When YSe in Immm is calculated with WC, the N(E) within ~0.4 eV of EF is 0.478 states/eV per atom.

We ran HSE06 on the (11-20) surface plane of Cd4SSeTe2 in R3m (d_slab = 4.4 Å) and found that its calculated minimum direct band gap is 2.807 eV.

We ran PBE on ScInN2 in P3m1 and found that its second-order elastic constant C44 is 47.39 GPa, its VRH Poisson's ratio is 0.335, its longitudinal sound velocity vl (polycrystalline) is 6.162 km s⁻¹, its polycrystalline shear wave velocity is 3.070 km s⁻¹ and its θD from elastic constants is 413.6 K.

We ran PBE on the (1 0 0) surface plane of RhIrO4 in Cmmm (d_slab = 9.6 Å) and found that its N(E) within ~0.2 eV of EF is 0.730 states/eV per atom.

We ran PBE+D3(BJ) on a sheet of LaYC2I2 in Cm (1L) (remark: doubtful) and found that its E_vac − EF is 4.56 eV.

When a neutral germanium interstitial (Ge_i) in SnGe3 in R3m (28-atom supercell, Ge-rich conditions) is calculated with PBEsol, the energy of formation is 2.50 eV.

When the (0 1 0) surface plane of cotunnite-type CaH2 in Pnma (d_slab = 3.5 Å) is calculated with PBEsol, the electron affinity (EA) is 1.87 eV.

When InGa2SbAs2 in P3m1 is calculated with PBEsol, the a-axis lattice constant is 4.217 Å and the c-axis lattice parameter is 10.34 Å.

We ran PET-OMAD-S (machine-learned potential) on germanium on the antimony site (Ge_Sb) (site 1 of 2) in In3As2Sb in Pm (substitution level 1/4) and found that its energy of substitution is 0.68 eV.

When the (1 1 0) surface plane of rocksalt SrTe (d_slab = 4.8 Å) is calculated with PBE, the electron affinity (EA) is 2.41 eV. When SrTe (Fm-3m) is measured, the electron affinity is 2.4 eV (temperature dependence of conductivity and thermionic emission).

When Mg6LuSc in P-6m2 is calculated with PBEsol, the a-axis lattice constant is 6.469 Å and the c-axis lattice parameter is 5.095 Å.

We ran LDA on As substituting for Te in PtTe2 in P-3m1 (1 in 18) and found that its N(E) within ~0.4 eV of EF is 0.359 states/eV per atom.

When WMo3 in R-3m is calculated with LDA, the N(E) within ~0.2 eV of EF is 0.592 states/eV per atom and the average electron speed at the Fermi level is 7.446 10⁵ m/s.

When CoNi4Si5 in Cmmm is calculated with LDA, the N(E) within ~0.4 eV of EF is 0.358 states/eV per atom.

We ran PBE on the (11-20) surface plane of CsSbF6 in R-3 (d_slab = 8.2 Å) and found that its average nearest-neighbour interatomic distance is 2.069 Å, its slab thickness d between the centres of the outermost atoms is 6.931 Å and its smallest interatomic separation is 1.911 Å.

When the (100) surface of MoGeSi in Pmn21 (3.4 Å film) is calculated with LDA, the E_vac − EF is 4.56 eV.

When the (0 1 0) surface plane of Pt2AgCu4Al3 in Cm (d_slab = 4.2 Å) is calculated with PBE, the E_vac − EF is 4.61 eV.

We ran PBEsol on the (0 0 1) surface plane of NiCoB2 in P21/m (d_slab = 10.7 Å) and found that its N(E) within ~0.2 eV of EF is 0.503 states/eV per atom.

We ran PBEsol on a neutral P vacancy (next to 4 Al) in InAl4P2As3 in R3m (30-atom cell) and found that its average nearest-neighbor outward relaxation at the defect site is -0.179 Å and its largest displacement of a host atom is 0.505 Å.

We ran PBEsol on a neutral vacant scandium site (Va_Sc) (site 1 of 2) in cubic Sc2O3 in Ia-3 (supercell size: 40 atoms) and found that its net μ_spin per cell is 3 μ_B and its maximum atom-resolved spin moment is 0.425 μ_B.

When S substituting for C in WMoC2 in P-3m1 (1 in 18) is calculated with LDA, the N(E) within ~0.4 eV of EF is 0.275 states/eV per atom.

When the (0 1 0) surface plane of Al4PAs3 in Cm (d_slab = 8.0 Å) is calculated with MACE-MPA-0 (machine-learned potential), the surface energy σ is 0.67 J m⁻².

We ran r2SCAN on N substituting for O (site 3 of 4) in LaScSi2O7 in C2 (14.3% N) (remark: doubtful) and found that its maximum atom-resolved spin moment is 0.575 μ_B.

We ran PBEsol0 on a neutral Se-on-W antisite in WMoSSe3 in P3m1 (under -2% of biaxial strain in the (0001) plane, 24-atom cell) and found that its calculated largest energy gap near the Fermi level is 0.520 eV and its calculated ε(lowest unoccupied) − ε(highest occupied) is 0.000 eV.

When rock-salt LaN in Fm-3m is calculated with PBE, the a-axis lattice constant is 5.305 Å, the density is 6.802 g/cm³, the average nearest-neighbour interatomic distance is 2.653 Å and the mean nearest-neighbour (NN) distance of nitrogen for a coordination number of 6 is 2.653 Å. Experimentally, LaN (Fm-3m) has a = 5.3 Å (NaCl type) and a density of 6.73 g/cm³ (cubic, 298 K).

We ran PBEsol on Ti5Al2C3 MAX phase and found that its N(E) within ~0.4 eV of EF is 0.352 states/eV per atom.

We ran LDA on the (10-10) surface plane of wurtzite GaSb in P63mc (d_slab = 3.7 Å) (remark: doubtful: it includes the strain energy of another functional's geometry) and found that its surface energy σ is 0.49 J m⁻².

We ran PET-OMat-S (machine-learned potential) on Zn substituting for Cd in Cs4CdAsP in R3m (1 in 4) and found that its energy of substitution is -0.25 eV.

When a neutral vacant antimony site (Va_Sb) (site 3 of 6) in GaAlSb2 in Pm (supercell size: 24 atoms) is calculated with PBEsol, the average nearest-neighbor outward relaxation at the defect site is -0.265 Å and the largest displacement of a host atom is 0.797 Å.

When GaAl2B5N8 in Pm is calculated with PET-OMAD-S (machine-learned potential), the ΔHf is -0.96 eV/atom.

We ran PBE on a neutral vacant zirconium site (Va_Zr) in t-ZrO2 (24-atom supercell, Zr-rich conditions) and found that its energy of formation is 15.88 eV.

We ran PBEsol+D3 on a sheet of In5GaTe3Se3 in Cm (1L) (remark: doubtful: it includes the strain energy of another functional's geometry) and found that its ΔHf is -0.31 eV/atom.